Computed values

DFT-PBEsol predicts that PdCuSn2 in Pmma has a density of states within about 0.4 eV of the Fermi energy of 0.369 states/eV per atom.

revPBE gives TiNbRu2Al4 in P-4m2 a mean atomic volume of 15 A^3/atom.

PBE+D3(BJ) gives a free-standing 2D crystal of SnTe2 a work function φ of 5.0 eV.

DFT-PBEsol predicts that AlInGa2Sb4 in Pm (1 + 1 superlattice) has a density of 5.289 g/cc, an average nearest-neighbour interatomic distance of 2.670 angstrom, a unit-cell parameter a of 7.233 angstrom, a b-axis lattice constant of 4.388 angstrom, a c of 7.600 angstrom and a lattice angle β of the conventional cell of 90.02 °.

SCAN predicts that CoNiCu2 in P4mm (remark: doubtful: it includes the strain energy of another functional's geometry) has a formation enthalpy of 0.1 eV/atom.

PBE+D3(BJ) gives a free-standing 2D crystal of GaS an ionization potential of 6.3 eV.

SevenNet-0 (machine-learned potential) predicts that ordered Hf0.5Ti0.5TaN2 in P2/m has a bulk modulus K of 303 GPa.

DFT (LDA) gives FeCoPd2B4 in Pm a mean atomic volume of 9 A^3/atom.

DFT-PBE predicts that a free-standing 2D crystal of MoTe2 (2L, θ = 180°, Te atop Te) has an ionization potential of 4.8 eV.

PBE+D3(BJ) predicts that a free-standing 2D crystal of InTe (bilayer, one layer rotated by 180°, Te at the hollow site) has a calculated minimum vertical band gap of 1.017 eV.

PET-OMat-S (machine-learned potential) predicts that Re6GaIr in P4/mmm ((1,1) superlattice) has a formation enthalpy of 0.1 eV/atom.

LDA+U gives a free-standing 2D crystal of CoO2 a magnetization M of 0.3 Bohr magnetons per atom.

AM05 gives CdMnS2 in P3m1 (remark: doubtful: it includes the strain energy of another functional's geometry) a formation enthalpy of -0.4 eV/atom.

HSE06@PBE predicts that a free-standing 2D crystal of Sb2SeTe2 (bilayer, 180° twist, Te on top of Se) has a calculated minimum vertical band gap of 0.737 eV.

DFT (LDA) gives a free-standing 2D crystal of ordered InSe0.5S0.5 (bilayer, 180° twist, Se on top of S) a calculated minimum vertical band gap of 1.235 eV.

PET-MAD-S 1.6 (machine-learned potential) gives ordered In0.5Al0.5N in I-42d a mean atomic volume of 13 A^3/atom.

rev-vdW-DF2 predicts that a free-standing 2D crystal of HgGeSe2 (2L, θ = 180°, Se atop Se) has an interlayer binding energy of the bilayer of 0.202 J m⁻².

DFT (LDA) predicts that ordered Cd0.5Zn0.5Te0.5Se0.5 in R3m has a mean atomic volume of 27 A^3/atom.

r2SCAN+D3(BJ) gives ordered BeI0.5Br1.5 in Cm a reciprocal of the direction-averaged inverse hole effective mass of 2.643 mₑ.

DFT-PBEsol predicts that ordered GeS0.5Te0.5 in Cm has a mean atomic volume of 23 A^3/atom.

revPBE+D3(BJ) gives a sheet of Sb2Se3 (two layers, turned 180°, Se over Se) an electron affinity of 4.7 eV.

DFT-r2SCAN predicts that PdPtGeSi in Pm (2 + 2 superlattice) has a density of states within about 0.4 eV of the Fermi energy of 0.250 states/eV per atom.

Stillinger-Weber (force field) predicts that Cd2ZnSeSTe in Pmn2_1 ((2,2) superlattice) has a Voigt–Reuss–Hill shear modulus of 30.17 GPa, a VRH Young's modulus of 77.43 GPa, a VRH Poisson's ratio of 0.283, a polycrystalline longitudinal sound velocity of 4.280 km/s, an aggregate shear-wave velocity VS of 2.354 km/s and an elastic-constant Debye temperature TD of 260.8 K.

DFT-PBEsol gives ScAg2Al in Fm-3m a mean atomic volume of 17 A^3/atom. In the lab, it shows a volume of 17.68 Å³/atom (diffraction).

PET-MAD-S 1.6+D3(BJ) (machine-learned potential) predicts that Sb4S2TeSeI4 in Pm (2 + 2 superlattice) has a formation enthalpy of -0.5 eV/atom.

PET-OMat-S (machine-learned potential) gives VCo2Sn in Fm-3m a mean atomic volume of 14 A^3/atom. As measured, VCo2Sn (Fm-3m) has a volume of 13.37 Å³/atom (diffraction).

revTPSS gives AgCuIn2Se4 in I-4 a calculated bandgap energy of 0.0 eV. When AgCuIn2Se4 (alloy, I-42d) is measured, the band gap is 1.09 eV (film, 300 K, optical transmission).

GLLB-SC gives ordered W0.5Mo0.5SeS in P-6m2 ((4,4) superlattice) a CBM effective mass of 0.62 mₑ.

DFT-PBE gives MnFeNi2 in I4/mmm a density of 8.032 g/cc, an average nearest-neighbour interatomic distance of 2.529 angstrom, a unit-cell parameter a of 3.696 angstrom, a c of 6.907 angstrom and a mean separation ⟨d⟩ between nickel and its 8 closest neighbors of 2.529 angstrom.

Stillinger-Weber (force field) predicts that ordered Cd0.75Hg0.25S0.5Te0.5 in P3m1 has a Voigt–Reuss–Hill shear modulus of 23.59 GPa, a VRH Young's modulus of 60.88 GPa, an elastic constant C11 of 76.18 GPa, an elastic constant C12 of 31.46 GPa, an elastic constant C13 of 32.31 GPa and an elastic constant C33 of 92.91 GPa.

DFT-PBEsol predicts that Zr2CSe MAX phase in P6_3/mmc has a formation enthalpy of -1.3 eV/atom.

DFT-r2SCAN gives Pd2PbGe in Pmn21 a density of 10.91 g/cc, an average nearest-neighbour interatomic distance of 2.600 angstrom, a unit-cell parameter a of 3.583 angstrom, a b-axis lattice constant of 6.531 angstrom, a c of 6.407 angstrom and a mean separation ⟨d⟩ between lead and its 8 closest neighbors of 2.978 angstrom.